Calculated properties

DFT (r2SCAN) predicts that SnSi$_{2}$Ge$_{3}$ (space group Imm2) (+1% [001] uniaxial strain) (remark: without LO-TO splitting) has a highest-frequency Γ mode without LO–TO splitting of 403 cm-1.
PBE+D3(BJ) predicts that InTe (space group P63/mmc) (-2.4% biaxial strain in the (0001) plane) (remark: without LO-TO splitting) has a highest-frequency Γ mode without LO–TO splitting of 210 cm-1.
GFN1-xTB (tight binding) predicts that Pb$_{2}$SeTe (space group R$\bar{3}$m) (under an applied pressure of 1 GPa) (remark: without LO-TO splitting) has a highest-frequency Γ mode without LO–TO splitting of 170 cm-1.
DFT (r2SCAN) gives CsCl-type RbI (space group Pm$\bar{3}$m) (+2% biaxial strain parallel to (001)) (remark: without LO-TO splitting) a highest-frequency Γ mode without LO–TO splitting of 57 cm-1. Experimentally, RbI (Fm-3m) has a highest zone-centre phonon of 76 cm⁻¹ (film, far-infrared transmission).
MACE-MPA-0 (machine-learned potential) gives cobalt aluminum germanide (Co$_{4}$AlGe$_{3}$) (space group R3) (remark: without LO-TO splitting) a highest-frequency Γ mode without LO–TO splitting of 357 cm-1.
DFT-PBE predicts that HgZnSe2 (space group P3m1) (at 1 GPa) (remark: without LO-TO splitting) has a highest-frequency Γ mode without LO–TO splitting of 202 cm-1.
PET-OMAD-S (machine-learned potential) gives W2MoS9 (space group Cmmm) (remark: without LO-TO splitting) a highest-frequency Γ mode without LO–TO splitting of 453 cm-1.
PET-OMat-S (machine-learned potential) predicts that spinel Cr$_{2}$ZnS$_{4}$ (space group Fd$\bar{3}$m) (remark: without LO-TO splitting) has a highest-frequency Γ mode without LO–TO splitting of 368 cm-1.